## TaNb2C3 [Cm]
DFT (PBE) results
theoretical energy gap: 0.0 eV

## orthorhombic NaTaO<sub>3</sub> [Amm2, No. 38]
HSE06@PBE results
theoretical energy gap: 4.2 eV
experiment: NaTaO3 (perovskite, Pnma): band gap = 4.0 eV (powder, diffuse reflectance)

## CaCl2-type CaBr2 [Pnnm]
PBE0@PBE results
theoretical energy gap: 6.7 eV

## tetragonal W<sub>3</sub>Re [P4<sub>2</sub>/mmc, No. 131]
DFT (r2SCAN) results
theoretical energy gap: 0.0 eV
experiment: W3Re (A15, Pm-3n): band gap = 0 eV (a metal, no gap)

## tetragonal NbP [I4<sub>1</sub>md, No. 109]
WC results
theoretical energy gap: 0.0 eV
experiment: band gap = 0 eV (a metal, no gap)

## trigonal CuAgGa<sub>2</sub>O<sub>4</sub> [P3m1, No. 156], 1/1 superlattice
hybrid DFT (HSE06) results
theoretical energy gap: 0.0 eV

## Cr<sub>2</sub>Se<sub>2</sub>Te, 2D slab
rev-vdW-DF2 results
theoretical energy gap: 0.1 eV

## CdI2, sheet
HSE06@PBE results
theoretical energy gap: 3.3 eV

## ZrSnSe2S2 [Cm], 1 + 1 superlattice
r²SCAN+rVV10 results
theoretical energy gap: 0.0 eV

## 1T-SnSSe
PBE+D3(BJ) results
theoretical energy gap: 0.7 eV
experiment: SnSSe (alloy, P-3m1): band gap = 1.59 eV (nanostructure, diffuse reflectance)

## romarchite (SnO)
r²SCAN+rVV10 results
remark: doubtful: so small a gap may close between the k-points
theoretical energy gap: 0.0 eV
experiment: band gap = 0.7 eV

## monoclinic Li<sub>2</sub>MgGeO<sub>4</sub> [C2/m, No. 12]
HSE06@PBE results
theoretical energy gap: 5.3 eV
experiment: Li2MgGeO4 (orthorhombic Pmn2_1, Pmn21): band gap = 5.47 eV (powder, 300 K, diffuse reflectance spectroscopy)

## tetragonal ordered Mg<sub>0.5</sub>Zn<sub>0.25</sub>Cd<sub>0.25</sub>O [P-4m2, No. 115], 2/2 superlattice
PBE+D3 results
theoretical energy gap: 1.2 eV

## Mg4S2TeSe [R3m], 1 + 1 superlattice
hybrid DFT (HSE06) results
theoretical energy gap: 2.2 eV

## PtSSe, 2D slab
PBE+D3(BJ) results
theoretical energy gap: 1.5 eV

## wurtzite InP [P6<sub>3</sub>mc, No. 186]
GLLB-SC results
theoretical energy gap: 1.2 eV
experiment: InP (P63mc): band gap = 1.42 eV (nanostructure, 300 K, photoluminescence)